IrNi5 (C2/m), +0.8% uniaxial strain along [001]
functional: PBEsol
density of states within about 0.2 eV of the Fermi energy: 1.750 states/eV per atom
spin polarisation near the Fermi level: -32.43 %
largest single-site spin moment (m_max): 0.580 μB
total energy per atom referenced to zero strain: 0.606 meV per atom
applied uniaxial stress (σ > 0 for tension): 2.266 GPa

tetragonal intermetallic Mn3Al5 (#123)
functional: PBEsol
density of states within about 0.2 eV of the Fermi energy: 0.728 states/eV per atom
spin polarisation near the Fermi level: -78.44 %
Hill shear modulus: 48.03 GPa
E_VRH: 130.3 GPa
second-order elastic constant C11: 177.9 GPa
second-order elastic constant C12: 174.1 GPa

tetragonal indium gallium selenide InGa2Se4 (#111), +2.4% (100) biaxial strain
functional: PBEsol
density of states within about 0.2 eV of the Fermi energy: 0.342 states/eV per atom
total energy per atom referenced to zero strain: 0.468 meV per atom
average in-plane stress (tensile positive): 0.099 GPa

cubic tungsten phosphide WP (#225)
functional: LDA
density of states within about 0.2 eV of the Fermi energy: 1.053 states/eV per atom
average vF: 5.483 10⁵ m/s

BaMoS3 (Pm-3m)
functional: HSE06
density of states within about 0.2 eV of the Fermi energy: 0.433 states/eV per atom

WNb3C2N2 (P3m1)
functional: PBEsol
density of states within about 0.2 eV of the Fermi energy: 0.275 states/eV per atom
Hill shear modulus: 207.5 GPa
E_VRH: 516.0 GPa
second-order elastic constant C11: 588.3 GPa
second-order elastic constant C12: 223.8 GPa
second-order elastic constant C13: 143.0 GPa

PbBeS2 (R-3m), at 1.5 GPa
functional: revTPSS
density of states within about 0.2 eV of the Fermi energy: 0.077 states/eV per atom

rhombohedral gold gallium antimonide AuGa4Sb (#166)
functional: HSE06
density of states within about 0.2 eV of the Fermi energy: 0.374 states/eV per atom

tetragonal lanthanum iridium palladium antimonide LaIrPdSb2 (#129), -4.5% [001] uniaxial strain, lateral dimensions fixed
functional: vdW-DF-C09
density of states within about 0.2 eV of the Fermi energy: 0.420 states/eV per atom

tetragonal intermetallic ZrIr2Co (#123), -2.4% (100) biaxial strain
functional: HISS+SOC
density of states within about 0.2 eV of the Fermi energy: 0.490 states/eV per atom
average vF: 5.219 10⁵ m/s
total energy per atom referenced to zero strain: 22.00 meV per atom
average in-plane stress (tensile positive): -10.22 GPa

trigonal CSiTiV (#164), -2.4% [0001] uniaxial strain, lateral dimensions fixed
functional: r2SCAN
density of states within about 0.2 eV of the Fermi energy: 0.424 states/eV per atom
total energy per atom referenced to zero strain: 8.118 meV per atom
applied uniaxial stress (σ > 0 for tension): -9.456 GPa

Pd5SnAs2 (Immm), on the lattice of Ni5SnAs2
functional: HSE06
density of states within about 0.2 eV of the Fermi energy: 0.299 states/eV per atom

CaNiSb2 (P4/nmm)
functional: PBEsol
density of states within about 0.2 eV of the Fermi energy: 0.498 states/eV per atom

BaLa2Hg4 (Immm), on the lattice of BaSr2Hg4
functional: PBEsol
density of states within about 0.2 eV of the Fermi energy: 1.139 states/eV per atom

tetragonal strontium palladium tin phosphide SrPd2SnP (#107), +2.4% (001) biaxial strain
functional: PBEsol
density of states within about 0.2 eV of the Fermi energy: 0.412 states/eV per atom
total energy per atom referenced to zero strain: 7.371 meV per atom
average in-plane stress (tensile positive): 2.526 GPa

orthorhombic intermetallic Zr2Co2Au (#71)
functional: vdW-DF-cx
density of states within about 0.2 eV of the Fermi energy: 0.888 states/eV per atom
spin polarisation near the Fermi level: -4.79 %
largest single-site spin moment (m_max): 0.272 μB

tetragonal intermetallic Ti4NiAg (#123), -1% (110) biaxial strain
functional: r2SCAN
density of states within about 0.2 eV of the Fermi energy: 0.637 states/eV per atom
total energy per atom referenced to zero strain: 1.540 meV per atom
average in-plane stress (tensile positive): -1.682 GPa

tetragonal intermetallic Ti2Ni2In (#127)
functional: PBEsol
density of states within about 0.2 eV of the Fermi energy: 0.635 states/eV per atom

monoclinic intermetallic Au5Ni4 (#12)
functional: r2SCAN
density of states within about 0.2 eV of the Fermi energy: 0.872 states/eV per atom
largest single-site spin moment (m_max): 0.526 μB

TaWIr6 (P-6m2), -2% biaxial strain in the (0001) plane
functional: r2SCAN
density of states within about 0.2 eV of the Fermi energy: 0.452 states/eV per atom
total energy per atom referenced to zero strain: 29.01 meV per atom
average in-plane stress (tensile positive): -16.25 GPa

cubic intermetallic CrAu3 (#221), -2% (001) biaxial strain
functional: TM
density of states within about 0.2 eV of the Fermi energy: 0.416 states/eV per atom
average vF: 5.434 10⁵ m/s
spin polarisation near the Fermi level: 5.35 %
largest single-site spin moment (m_max): 3.779 μB

Heusler AlCo2Ti
functional: LAK
remark: doubtful
density of states within about 0.2 eV of the Fermi energy: 0.294 states/eV per atom
average vF: 4.807 10⁵ m/s
spin polarisation near the Fermi level: 88.54 %
largest single-site spin moment (m_max): 1.017 μB
measured: ordered moment 0.35 μB (for Co)

trigonal ordered Hf0.5Zr0.5VN2 (#156)
functional: mBEEF
density of states within about 0.2 eV of the Fermi energy: 0.367 states/eV per atom
spin polarisation near the Fermi level: -4.34 %
largest single-site spin moment (m_max): 1.740 μB

rhombohedral C2N3Si2V3 (#160)
functional: N12
density of states within about 0.2 eV of the Fermi energy: 0.561 states/eV per atom
spin polarisation near the Fermi level: 7.66 %
largest single-site spin moment (m_max): 0.444 μB

orthorhombic zirconium palladium silicide Zr2PdSi2 (#71), under 1.5 GPa
functional: r2SCAN+rVV10
density of states within about 0.2 eV of the Fermi energy: 0.561 states/eV per atom

Mn3As (P6322)
functional: rMS-RPBEl
remark: not the ground state; doubtful: the cells may be in different spin or electronic states, so their differences needn't come from the stated change
density of states within about 0.2 eV of the Fermi energy: 0.757 states/eV per atom
spin polarisation near the Fermi level: 30.65 %
largest single-site spin moment (m_max): 2.028 μB

YPt2Ge2 (P4/nmm), at 9 GPa
functional: rev-vdW-DF2
density of states within about 0.2 eV of the Fermi energy: 0.450 states/eV per atom

rhombohedral cobalt rhodium bromide CoRhBr6 (#148)
functional: optPBE-vdW
density of states within about 0.2 eV of the Fermi energy: 1.016 states/eV per atom
spin polarisation near the Fermi level: -24.17 %
largest single-site spin moment (m_max): 2.323 μB

orthorhombic intermetallic AgCu3 (#59), using the AgAl3 cell parameters
functional: LDA
density of states within about 0.2 eV of the Fermi energy: 0.347 states/eV per atom

CoAu7 (I4/mmm), on the lattice of CoPd7
functional: vdW-DF2
density of states within about 0.2 eV of the Fermi energy: 0.628 states/eV per atom
spin polarisation near the Fermi level: -55.00 %
largest single-site spin moment (m_max): 1.230 μB

Fe2MnPd (Fm-3m), at 20 GPa
functional: vdW-DF-cx
density of states within about 0.2 eV of the Fermi energy: 1.954 states/eV per atom
average vF: 1.685 10⁵ m/s
spin polarisation near the Fermi level: -15.80 %
largest single-site spin moment (m_max): 2.303 μB

cubic intermetallic MnCo (#221), ε_[001] = +1.5%, uniaxial
functional: r2SCAN
density of states within about 0.2 eV of the Fermi energy: 0.752 states/eV per atom
average vF: 3.554 10⁵ m/s
spin polarisation near the Fermi level: 86.32 %
largest single-site spin moment (m_max): 2.994 μB
total energy per atom referenced to zero strain: 3.122 meV per atom
applied uniaxial stress (σ > 0 for tension): 3.299 GPa